{"compound": "FeCoPtNi", "space_group": "Pmmm, no. 47", "method": "PET-OMat-S (machine-learned potential)", "Voigt–Reuss–Hill shear modulus [GPa]": 96.45, "aggregate Young's modulus Y (VRH) [GPa]": 245.1}
{"compound": "Nb3Te4", "space_group": "P63/m, no. 176", "system": "(0001) in-plane biaxial strain of +1.5%, no out-of-plane cell relaxation", "method": "PBE", "computed electronic band gap [eV]": 0.0, "observed": "unstrained Nb3Te4 (Nb3Te4 type, P63/m): band gap = 0 eV (a metal, no gap)"}
{"compound": "In3SbTe6", "space_group": "R3m, no. 160", "method": "PBE+D3(BJ)", "DOS near EF (about ±0.2 eV) [states/eV per atom]": 0.281}
{"compound": "trigonal Te", "space_group": "P3121", "system": "+0.75% biaxial strain in the (0001) plane", "method": "SevenNet-l3i5+D3(BJ) (machine-learned potential)", "remark": "without LO-TO splitting", "ω_max(Γ) [cm⁻¹]": 104, "observed": "unstrained Te (P3221): highest zone-centre phonon = 142 cm⁻¹ (Raman)"}
{"compound": "Y4Ni13C4", "space_group": "Cmmm, no. 65", "method": "PBE", "ΔHf [eV atom⁻¹]": -0.3}
{"compound": "rock-salt BaO", "space_group": "Fm-3m", "system": "at 2 GPa", "method": "LDA", "computed minimum vertical band gap [eV]": 1.650, "observed": "BaO (NaCl type, Fm-3m) at ambient pressure: smallest direct gap = 3.98 eV (single crystal, 2 K, direct gap at X point)"}
{"compound": "CoPtPdNi", "space_group": "Cmmm", "system": "+0.5% uniaxial strain along [001]", "method": "PBE", "DOS near EF (about ±0.2 eV) [states/eV per atom]": 1.262, "degree of spin polarisation around EF [%]": -62.22, "maximum local spin moment [Bohr magnetons]": 1.948, "strain energy Es [meV atom⁻¹]": 0.304, "uniaxial tensile stress (negative in compression) [GPa]": 1.299}
{"compound": "ThPt2Si2", "space_group": "I4/mmm", "system": "-2.4% biaxial strain in the (100) plane", "method": "r2SCAN", "minimum optical phonon frequency ω_min at the Γ point (imaginary modes negative) [cm⁻¹]": 34.36}
{"compound": "MnFeAlO4", "space_group": "Pnma, no. 62", "method": "PBE+U", "ΔHf [eV atom⁻¹]": -2.4}
{"compound": "Hf2Au", "space_group": "I4/mmm, no. 139", "system": "(001) in-plane biaxial strain of +4.5%, no out-of-plane cell relaxation", "method": "PET-OMat-S (machine-learned potential)", "strain energy Es [meV atom⁻¹]": 65.31, "direction-averaged in-plane stress σip (positive for tension) [GPa]": 10.37}
{"compound": "MgMnSe2", "space_group": "P-4m2, no. 115", "method": "PBE", "transverse acoustic velocity vT in polycrystalline form [km s⁻¹]": 1.979, "Debye temperature (elastic) [K]": 224.4}
{"compound": "RuRhAl2", "space_group": "P2/m, no. 10", "system": "P2/m ordering", "method": "rSCAN", "computed electronic band gap [eV]": 0.0}
{"compound": "BaSO4", "space_group": "Cmcm, no. 63", "method": "SevenNet-0 (machine-learned potential)", "atomic volume [A^3/atom]": 18, "observed": "BaSO4 (Pnma): volume = 14.45 Å³/atom (diffraction)"}
{"compound": "BaSrZr2O6", "space_group": "P4/mmm", "system": "+0.75% biaxial strain in the (001) plane", "method": "HSE06@PBE", "computed electronic band gap [eV]": 5.1}
{"compound": "B2 MgSc", "system": "uniaxially strained by -1% along [110]", "method": "PBEsol", "atomic volume [A^3/atom]": 23}
{"compound": "LaTaO4", "space_group": "Pmn21, no. 31", "method": "PBE", "ΔHf [eV atom⁻¹]": -3.1}
{"compound": "In2AlGaAs4", "space_group": "P3m1", "method": "HSE06", "computed minimum vertical band gap [eV]": 0.823}
{"compound": "RhNi2Zn2C2", "space_group": "Pbam, no. 55", "method": "PBE", "ΔHf [eV atom⁻¹]": 0.4}
{"compound": "Hf4S7Se", "space_group": "R3m, no. 160", "method": "LDA", "computed electronic band gap [eV]": 0.5}
{"compound": "Sr2TiNbO6", "space_group": "P4/mmm, no. 123", "system": "+0.8% (110) biaxial strain", "method": "PBEsol", "atomic volume [A^3/atom]": 13}
{"compound": "Ga3PAs2", "space_group": "P3m1, no. 156", "system": "uniaxially strained by -3% along [1-100]", "method": "PBEsol", "average transverse strain [%]": 0.704}
{"compound": "Al2BN3", "system": "atomically thin sheet, biaxial in-plane strain ε = +2%", "method": "PET-MAD-S 1.6 (machine-learned potential)", "strain energy Es [meV atom⁻¹]": 22.83, "mean in-plane 2D stress (positive = tensile) [N/m]": 4.770}
{"compound": "BiRuO3", "space_group": "R3c, no. 161", "system": "at a pressure of 5 GPa", "method": "CHGNet 0.3.0 (machine-learned potential)", "B0 [GPa]": 187}
{"compound": "CoNiGeSi", "space_group": "Pm, no. 6", "method": "PBEsol", "atomic volume [A^3/atom]": 12}
{"compound": "Nb2Pt3Co3", "space_group": "P-4m2, no. 115", "method": "LDA", "net magnetic moment μ [μB per atom]": 0.1}
{"compound": "ScPb2TaO6", "space_group": "Amm2, no. 38", "method": "PBE", "remark": "without LO-TO splitting", "ω_max(Γ) [cm⁻¹]": 717, "observed": "ScPb2TaO6 (Fm-3m): highest zone-centre phonon = 830 cm⁻¹ (Raman scattering)"}
{"compound": "In2NBr", "space_group": "R3m, no. 160", "system": "at a pressure of 1 GPa", "method": "PBEsol", "change in cell volume [%]": -3.277}
{"compound": "FeCo2NiB4", "space_group": "Pm", "system": "-1.5% biaxial strain in the (100) plane", "method": "MACE-MPA-0 (machine-learned potential)", "atomic volume [A^3/atom]": 8}
{"compound": "CoWP", "space_group": "Pnma", "method": "r2SCAN", "computed electronic band gap [eV]": 0.0}
{"compound": "RuO4", "space_group": "P-43n", "system": "-2.4% biaxial strain in the (111) plane", "method": "PET-MAD-S 1.6+D3(BJ) (machine-learned potential)", "atomic volume [A^3/atom]": 15}
{"compound": "HfZr2O6", "space_group": "C2, no. 5", "system": "uniaxially strained by -2.4% along [100]", "method": "r²SCAN+rVV10", "computed electronic band gap [eV]": 4.9}
{"compound": "SbAlPAs", "space_group": "P3m1, no. 156", "method": "r2SCAN", "ΔHf [eV atom⁻¹]": -0.2}